MACE-MPA-0 (machine-learned potential) run on G-phase MnAl12, biaxially strained by +1.5% in the (001) plane finished: volume = 16.0 Å³/atom
PET-MAD-S 1.6 (machine-learned potential) run on Ru2NiRhAl2 [P4mm, No. 99], pressure: 5 GPa finished: volume = 12.6 Å³/atom
SCAN run on Cs2SnCl2At2 [I4/mmm, No. 139] finished: volume = 43.6 Å³/atom
r2SCAN run on LiTaIrAl [F-43m, No. 216] finished: volume = 14.4 Å³/atom
r2SCAN run on Fe5Ga [P4/mmm, No. 123] finished: volume = 12.1 Å³/atom
r2SCAN run on Hf2FeIr3 [Cmmm, No. 65] finished: volume = 15.8 Å³/atom
r²SCAN+D3(BJ) run on ZrSnSe2Te2 [P2/m, No. 10] finished: volume = 29.7 Å³/atom
CHGNet 0.3.0 (machine-learned potential) run on Co3Ni [P63/mmc], at 8 GPa finished: volume = 10.2 Å³/atom
PBEsol run on SrTiO3 (strontium titanium oxide) [I4/m, No. 87] finished: volume = 13.9 Å³/atom [measured: SrTiO3 (Pm-3m): volume 11.91 Å³/atom (diffraction)]
r2SCAN run on HfSc2Pt2Ag3 [Amm2, No. 38] finished: volume = 18.9 Å³/atom
r²SCAN+rVV10 run on Ge3S2Te4 [P3m1, No. 156], biaxially strained by -1% in the (0001) plane finished: volume = 25.1 Å³/atom
HSE06+D3(BJ) run on C2H7N3S2 [P-1, No. 2] finished: volume = 9.7 Å³/atom
SevenNet-l3i5 (machine-learned potential) run on Ga3N2As [R3, No. 146], pressure: 1.5 GPa finished: volume = 15.0 Å³/atom
PET-OMat-S+D3(BJ) (machine-learned potential) run on LiH3N3C3Se3Cl [R3m, No. 160], pressure: 2 GPa finished: volume = 16.0 Å³/atom
MACE-MPA-0 (machine-learned potential) run on Ce2N2Cl5 [Cmmm, No. 65], pressure: 2 GPa finished: volume = 27.6 Å³/atom
PET-OMat-S (machine-learned potential) run on HfZr4Zn5 [P4/mmm], +1.6% uniaxial strain along [100] finished: volume = 18.5 Å³/atom
r2SCAN run on AgVO3 (silver vanadium trioxide) [R-3, No. 148] finished: volume = 11.9 Å³/atom [measured: AgVO3 (C2/c): volume 14.08 Å³/atom (diffraction)]
SevenNet-0 (machine-learned potential) run on In4NAs3 [Pmm2, No. 25], biaxially strained by -0.75% in the (001) plane finished: volume = 25.8 Å³/atom
EAM (force field) run on L12 Ni3Pt [Pm-3m, No. 221] finished: volume = 11.4 Å³/atom
PBEsol run on BaLa2O2 [I4/mmm, No. 139] finished: volume = 32.9 Å³/atom
PBEsol run on CrPt [P4/mmm, No. 123], under uniaxial strain of -1% in the [001] direction finished: volume = 13.4 Å³/atom
rVV10 run on HfGeSn2Se8 [P-1] finished: volume = 26.2 Å³/atom
PET-MAD-S 1.6 (machine-learned potential) run on BaAgN [C2/c, No. 15], under uniaxial strain of +1.2% in the [010] direction finished: volume = 22.8 Å³/atom
PET-OMAD-S (machine-learned potential) run on Hf2Si2CGe3 [Cmm2, No. 35] finished: volume = 18.3 Å³/atom
PBEsol run on hexagonal lanthanum(III) oxide [P-3m1, No. 164], biaxially strained by -1% in the (11-20) plane finished: volume = 15.8 Å³/atom [measured: unstrained La2O3 (Ia-3): volume 18.62 Å³/atom (diffraction)]
PBEsol+SOC run on VRu3 [Pm-3m, No. 221] finished: volume = 13.3 Å³/atom
PBEsol run on NaSrHfNbO6 [F-43m, No. 216], biaxially strained by +1% in the (001) plane finished: volume = 13.2 Å³/atom
PBEsol run on Cs2PbZn2S4 [C2/m, No. 12], biaxially strained by +0.8% in the (001) plane finished: volume = 27.0 Å³/atom
PBEsol run on Nb2RuIrO8 [Imm2, No. 44], biaxially strained by +1.5% in the (001) plane finished: volume = 11.3 Å³/atom
LAK run on LuSb2O4Cl [P4/mmm, No. 123] finished: volume = 15.9 Å³/atom
PBEsol run on UAgAl [P6_3/mmc, No. 194] finished: volume = 18.9 Å³/atom
PBEsol run on coloradoite (mercuric telluride) finished: volume = 34.6 Å³/atom [measured: volume 33.70 Å³/atom (diffraction)]